DFT-PBEsol predicts that AlSc2YN4 in I-4m2 ((001) biaxial strain, ε = +1.5%) has an a-axis lattice constant of 4.612 angstrom, a c-axis lattice parameter of 8.831 angstrom, a D_calc of 4.629 g/cc, an average nearest-neighbor distance of 2.165 angstrom, a min. Sc–1NN distance of 2.136 angstrom and a maximum first-shell bond length around scandium of 2.308 angstrom. PBE+U gives Rh5Eu12Sb in Immm an a-axis lattice constant of 9.881 angstrom, a b-axis lattice constant of 10.12 angstrom and a c-axis lattice parameter of 10.99 angstrom. DFT-PBEsol predicts that CuKH3 in I4/mcm (+2.4% strain applied along the [110] axis) has an a-axis lattice constant of 5.647 angstrom, a c-axis lattice parameter of 6.987 angstrom, a D_calc of 3.154 g/cc, a min. K–1NN distance of 2.656 angstrom, a maximum first-shell bond length around potassium of 2.825 angstrom and a mean transverse normal strain of -1.168 %. DFT-PBEsol gives ZnMgO2 in Cm ((001) biaxial strain, ε = -3%) an a-axis lattice constant of 11.36 angstrom, a b-axis lattice constant of 3.172 angstrom, a c-axis lattice parameter of 5.727 angstrom, a D_calc of 4.392 g/cc, an average nearest-neighbor distance of 1.951 angstrom and a min. O–1NN distance of 1.943 angstrom. Experiment gives ZnWO4 (P2/c) a = 4.699, b = 5.729, c = 4.937 Å (single crystal, 293 K, single-crystal X-ray diffraction, on the paper's own axes) and a density of 7.872 g/cm³ (sanmartinite (wolframite type), 298 K, X-ray density, X-ray diffraction). DFT-PBEsol predicts that ZnWO4 in P2/c has an a-axis lattice constant of 4.671 angstrom, a b-axis lattice constant of 5.717 angstrom, a c-axis lattice parameter of 4.927 angstrom, a D_calc of 7.905 g/cc, an average nearest-neighbor distance of 1.881 angstrom and a conventional-cell β of 90.61 deg. PBE+U gives SrNi3Pb4O12 in R3 an a-axis lattice constant of 11.36 angstrom and a c-axis lattice parameter of 7.137 angstrom. DFT-PBEsol gives TiHfSr2O6 in P4/m an a-axis lattice constant of 5.596 angstrom, a c-axis lattice parameter of 4.053 angstrom, a D_calc of 6.510 g/cc, an average nearest-neighbor distance of 2.105 angstrom, a min. Sr–1NN distance of 2.614 angstrom and a maximum first-shell bond length around strontium of 3.071 angstrom. DFT-PBE predicts that LuTiO3Cl in C2/m (-1.6% biaxial strain in the (010) plane) has an a-axis lattice constant of 9.768 angstrom, a b-axis lattice constant of 3.883 angstrom, a c-axis lattice parameter of 9.466 angstrom, a D_calc of 5.892 g/cc, an average nearest-neighbor distance of 2.065 angstrom and a min. Lu–1NN distance of 2.129 angstrom. DFT-PBE gives Ga8CoZr2 in P4/mmm an a-axis lattice constant of 4.146 angstrom and a c-axis lattice parameter of 10.73 angstrom. DFT (r2SCAN) predicts that V2TiHfO8 in Cmm2 ((010) biaxial strain, ε = +1%) has an a-axis lattice constant of 6.552 angstrom, a b-axis lattice constant of 6.521 angstrom, a c-axis lattice parameter of 6.056 angstrom, a D_calc of 5.856 g/cc, an average nearest-neighbor distance of 1.952 angstrom and a min. V–1NN distance of 1.918 angstrom. DFT-PBEsol gives CsNa2CuTe2 in P4mm an a-axis lattice constant of 5.281 angstrom, a c-axis lattice parameter of 7.669 angstrom, a D_calc of 3.863 g/cc and an average nearest-neighbor distance of 2.873 angstrom. DFT (r2SCAN) predicts that Ga2TeS in Fmmm (at 1.5 GPa) has an a-axis lattice constant of 6.400 angstrom, a b-axis lattice constant of 10.88 angstrom, a c-axis lattice parameter of 11.18 angstrom, a D_calc of 5.105 g/cc, an average nearest-neighbor distance of 2.604 angstrom and a min. S–1NN distance of 2.295 angstrom. DFT-PBEsol predicts that Ni3Pt3CoMn in P4mm has an a-axis lattice constant of 3.728 angstrom, a c-axis lattice parameter of 7.244 angstrom, a D_calc of 14.44 g/cc and an average nearest-neighbor distance of 2.539 angstrom. DFT-PBEsol predicts that SnPbSbCl in R3m ((0001) biaxial strain, ε = -1%) has an a-axis lattice constant of 4.415 angstrom, a c-axis lattice parameter of 20.98 angstrom, a D_calc of 6.794 g/cc, an average nearest-neighbor distance of 3.040 angstrom, a min. Cl–1NN distance of 3.083 angstrom and a maximum first-shell bond length around chlorine of 3.173 angstrom. DFT-PBE predicts that PdCo2HfSi4 in Pm has an a-axis lattice constant of 5.988 angstrom, a b-axis lattice constant of 2.984 angstrom, a c-axis lattice parameter of 6.408 angstrom, a D_calc of 7.685 g/cc, an average nearest-neighbor distance of 2.379 angstrom and a conventional-cell β of 103.5 deg. DFT-PBEsol predicts that Li2BiSbO6 in R3 (-0.8% biaxial strain in the (0001) plane) has an a-axis lattice constant of 5.309 angstrom, a c-axis lattice parameter of 14.45 angstrom, a D_calc of 6.224 g/cc, an average nearest-neighbor distance of 2.027 angstrom, a min. O–1NN distance of 1.984 angstrom and a maximum first-shell bond length around oxygen of 2.348 angstrom. Measurements on Ge3N4 (Fd-3m) find a = 8.213 Å (powder, X-ray diffraction) and a density of 6.57 g/cm³ (γ, spinel). DFT-PBEsol predicts that γ-Ge3N4 in Fd-3m has an a-axis lattice constant of 8.230 angstrom, a D_calc of 6.529 g/cc and an average nearest-neighbor distance of 1.924 angstrom. PBE+D3(BJ) predicts that W4Se7Te in P3m1 ((0001) biaxial strain, ε = -1.2%) has an a-axis lattice constant of 3.266 angstrom, a c-axis lattice parameter of 25.95 angstrom, a D_calc of 9.810 g/cc, an average nearest-neighbor distance of 2.544 angstrom, a min. Se–1NN distance of 2.524 angstrom and a maximum first-shell bond length around selenium of 2.532 angstrom. DFT-PBEsol gives ZnGeN2 in R-3m an a-axis lattice constant of 2.957 angstrom, a c-axis lattice parameter of 15.07 angstrom, a D_calc of 7.249 g/cc, an average nearest-neighbor distance of 2.078 angstrom, a min. N–1NN distance of 2.033 angstrom and a maximum first-shell bond length around nitrogen of 2.213 angstrom. DFT-PBE gives BiMn2CuTe4 in Cm ((010) biaxial strain, ε = +1.5%) an a-axis lattice constant of 15.32 angstrom, a b-axis lattice constant of 4.442 angstrom, a c-axis lattice parameter of 7.934 angstrom, a D_calc of 5.559 g/cc, an average nearest-neighbor distance of 2.721 angstrom and a min. Bi–1NN distance of 3.006 angstrom. PBE+D3(BJ) gives In2SeS in R3m (+2.25% biaxial strain in the (0001) plane) an a-axis lattice constant of 4.049 angstrom, a c-axis lattice parameter of 24.05 angstrom, a D_calc of 4.971 g/cc, an average nearest-neighbor distance of 2.619 angstrom, a min. In–1NN distance of 2.576 angstrom and a maximum first-shell bond length around indium of 2.800 angstrom. DFT (r2SCAN) gives Sn2Ge2SeTe3 in Cm (-0.75% strain applied along the [001] axis) an a-axis lattice constant of 14.40 angstrom, a b-axis lattice constant of 4.279 angstrom, a c-axis lattice parameter of 7.777 angstrom, a D_calc of 5.988 g/cc, an average nearest-neighbor distance of 2.833 angstrom and a min. Ge–1NN distance of 2.824 angstrom. DFT-PBEsol predicts that Co2Fe in P-3m1 has an a-axis lattice constant of 2.464 angstrom, a c-axis lattice parameter of 6.073 angstrom, a D_calc of 9.037 g/cc and an average nearest-neighbor distance of 2.444 angstrom. DFT (r2SCAN) predicts that TiMoSi2 in Pmm2 (+1.5% biaxial strain in the (001) plane) has an a-axis lattice constant of 3.163 angstrom, a b-axis lattice constant of 4.063 angstrom, a c-axis lattice parameter of 4.578 angstrom, a D_calc of 5.645 g/cc, an average nearest-neighbor distance of 2.637 angstrom and a min. Mo–1NN distance of 2.633 angstrom.